DFT results

1. antifluorite K2Se: r2SCAN ν_H 0.291, longitudinal wave velocity of the polycrystalline aggregate 3.559 km s⁻¹, aggregate shear-wave velocity V_S 1.931 km s⁻¹, Θ_D (elastic) 191.1 K
2. CaAuSb [F-43m, no. 216]: PBEsol ν_H 0.293, longitudinal wave velocity of the polycrystalline aggregate 3.692 km s⁻¹, aggregate shear-wave velocity V_S 1.997 km s⁻¹, Θ_D (elastic) 226.6 K
3. NiSbS [P2_13, no. 198]: PBEsol ν_H 0.279, longitudinal wave velocity of the polycrystalline aggregate 5.256 km s⁻¹, aggregate shear-wave velocity V_S 2.910 km s⁻¹, Θ_D (elastic) 377.3 K; vs lab value: Debye temperature = 310 K (calorimetric, low-temperature heat capacity)
4. half-Heusler TiPtGe [F-43m, no. 216]: PBEsol ν_H 0.331, longitudinal wave velocity of the polycrystalline aggregate 5.005 km s⁻¹, aggregate shear-wave velocity V_S 2.518 km s⁻¹, Θ_D (elastic) 325.2 K
5. NaCl-type KH: PBEsol ν_H 0.202, longitudinal wave velocity of the polycrystalline aggregate 4.457 km s⁻¹, aggregate shear-wave velocity V_S 2.723 km s⁻¹, Θ_D (elastic) 321.0 K
6. AuCu3-type YSn3 [Pm-3m]: PBEsol ν_H 0.353, longitudinal wave velocity of the polycrystalline aggregate 3.564 km s⁻¹, aggregate shear-wave velocity V_S 1.698 km s⁻¹, Θ_D (elastic) 194.3 K; vs lab value: Debye temperature = 210 K (calorimetric)
7. antifluorite Na2Se [Fm-3m], at 0.5 GPa: PBEsol ν_H 0.265, longitudinal wave velocity of the polycrystalline aggregate 4.207 km s⁻¹, aggregate shear-wave velocity V_S 2.378 km s⁻¹, Θ_D (elastic) 268.4 K
8. NaCl-type RbI: rSCAN ν_H 0.278, longitudinal wave velocity of the polycrystalline aggregate 2.276 km s⁻¹, aggregate shear-wave velocity V_S 1.263 km s⁻¹, Θ_D (elastic) 113.2 K; vs lab value: Poisson's ratio = 0.304 (NaCl structure, polycrystal, 298 K, Voigt-Reuss-Hill average of single-crystal constants, from single-crystal elastic constants), longitudinal speed of sound = 2.24 km/s (298 K), transverse speed of sound = 1.2 km/s (at 298 K), Debye temperature = 115 K (calorimetric, fit at T near theta/2)
9. B20 PtAl [P2_13, no. 198]: PBEsol ν_H 0.324, longitudinal wave velocity of the polycrystalline aggregate 4.940 km s⁻¹, aggregate shear-wave velocity V_S 2.519 km s⁻¹, Θ_D (elastic) 345.3 K
10. antifluorite Li2Se [Fm-3m], +1.5% biaxial strain in the (001) plane: PBEsol ν_H 0.183, longitudinal wave velocity of the polycrystalline aggregate 4.830 km s⁻¹, aggregate shear-wave velocity V_S 3.010 km s⁻¹, Θ_D (elastic) 377.4 K
11. rock salt KBr: PBEsol ν_H 0.277, longitudinal wave velocity of the polycrystalline aggregate 3.067 km s⁻¹, aggregate shear-wave velocity V_S 1.705 km s⁻¹, Θ_D (elastic) 172.5 K; vs lab value: Poisson's ratio = 0.276 (rock salt, single crystal, 300 K, Hill average of single-crystal constants, ultrasonic pulse), longitudinal speed of sound = 3.032 km/s (NaCl structure, polycrystal, derived from elastic constants and density, VRH average), transverse speed of sound = 1.7 km/s (at 298 K), Debye temperature = 177 K (calorimetric, low-temperature limit)
12. B1 CaSe: PBEsol ν_H 0.228, longitudinal wave velocity of the polycrystalline aggregate 5.018 km s⁻¹, aggregate shear-wave velocity V_S 2.980 km s⁻¹, Θ_D (elastic) 334.4 K
13. rock-salt BaTe [Fm-3m]: PBEsol ν_H 0.263, longitudinal wave velocity of the polycrystalline aggregate 3.272 km s⁻¹, aggregate shear-wave velocity V_S 1.855 km s⁻¹, Θ_D (elastic) 176.6 K
14. rock salt LiBr [Fm-3m, no. 225], 10 GPa: PBEsol ν_H 0.265, longitudinal wave velocity of the polycrystalline aggregate 5.145 km s⁻¹, aggregate shear-wave velocity V_S 2.907 km s⁻¹, Θ_D (elastic) 382.3 K; vs lab value: LiBr (Fm-3m) at ambient pressure: longitudinal speed of sound = 3.62 km/s (at 298 K); LiBr (NaCl structure, Fm-3m) at ambient pressure: transverse speed of sound = 2.072 km/s (polycrystal, derived from elastic constants and density, VRH average), Debye temperature = 249 K (298 K, from elastic constants); LiBr (rock salt, Fm-3m) at ambient pressure: Poisson's ratio = 0.253 (295 K, Hill average of single-crystal elastic constants, ultrasonic pulse)
15. AlSb [F-43m]: LDA ν_H 0.276, Vickers hardness (empirical model) 4.476 GPa, longitudinal wave velocity of the polycrystalline aggregate 4.723 km s⁻¹, aggregate shear-wave velocity V_S 2.629 km s⁻¹, Θ_D (elastic) 284.4 K; vs lab value: Poisson's ratio = 0.26 (polycrystal, 298 K), Knoop hardness = 4 GPa, longitudinal speed of sound = 4.91 km/s, transverse speed of sound = 2.84 km/s, Debye temperature = 292 K (referred to 0 K)
16. WMoIrAg [Pmm2, no. 25]: PBEsol ν_H 0.303, longitudinal wave velocity of the polycrystalline aggregate 5.315 km s⁻¹, aggregate shear-wave velocity V_S 2.823 km s⁻¹, Θ_D (elastic) 380.2 K